{"formula": "Cd3ZnO4", "sg": "Pm", "experiment": "Cd3ZnO4 (alloy, Fm-3m): optical gap = 2.8 eV", "xc": "SOGGA11-X", "calculated Eg (direct) [eV]": 3.187}
{"formula": "chalcopyrite ZnSnAs2", "sg": "I-42d", "case": "-1% biaxial strain in the (001) plane", "experiment": "unstrained ZnSnAs2 (I-42d): band gap = 0.7 eV", "xc": "GW (G₀W₀@HSE06)", "calculated Eg (direct) [eV]": 0.790}
{"formula": "Na2CaSnSTe3", "sg": "Cm", "case": "+3% biaxial strain parallel to (100)", "xc": "rVV10", "calculated Eg (direct) [eV]": 0.819}
{"formula": "Pb5SSe3Te", "sg": "I4mm", "case": "-2.25% uniaxial strain along [001]", "xc": "hybrid DFT (HSE06)", "calculated Eg (direct) [eV]": 0.668, "strain energy per atom [meV atom⁻¹]": 2.757, "uniaxial stress (+ tensile, − compressive) [GPa]": -1.473}
{"formula": "zinc-blende BeS", "sg": "F-43m", "case": "-1% uniaxial strain along [001]", "xc": "hybrid DFT (HSE06)", "calculated Eg (direct) [eV]": 6.901}
{"formula": "Na2InScS4", "sg": "P-3m1", "xc": "DFT (PBEsol)", "calculated Eg (direct) [eV]": 2.057}
{"formula": "cubic BAs", "sg": "F-43m", "case": "+1% [001] uniaxial strain", "experiment": "unstrained BAs (F-43m): smallest direct gap = 4.12 eV (298 K, ellipsometry)", "xc": "GW (G₀W₀@PBEsol)", "calculated Eg (direct) [eV]": 4.036}
{"formula": "Ca2SnTe3", "sg": "Immm", "xc": "DFT (PBEsol)", "calculated Eg (direct) [eV]": 1.199}
{"formula": "Li2YO6I", "sg": "R-3", "case": "at 4 GPa", "xc": "mBJ", "calculated Eg (direct) [eV]": 4.884}
{"formula": "KAcTe2", "sg": "P63/mmc", "xc": "hybrid DFT (HSE06)", "calculated Eg (direct) [eV]": 2.903}
{"formula": "Sr2OTe", "sg": "P4/nmm", "xc": "DFT (r2SCAN)", "calculated Eg (direct) [eV]": 2.397}
{"formula": "Al2B3P4Sb", "sg": "R3m", "case": "in the Al2B3P4As lattice", "xc": "hybrid DFT (HSE06)", "calculated Eg (direct) [eV]": 2.002}